Computed values

| Formula | Space group | Case | Functional | Remark | Result | experiment |
|---|---|---|---|---|---|---|
| yttrium monoaluminate | R32 | +2% biaxial strain in the (0001) plane, other dimensions held | HSE06@PBE | - | computed direct band gap 5.672 eV | - |
| 1T-hafnium disulphide | P-3m1 | +1% biaxial strain in the (0001) plane, other dimensions held | PBE+D3(BJ) | without LO-TO splitting | highest-frequency Γ mode without LO–TO splitting 328 cm-1 | unstrained HfS2 (1T, P-3m1): highest zone-centre phonon = 340.2 cm⁻¹ (300 K, Raman scattering) |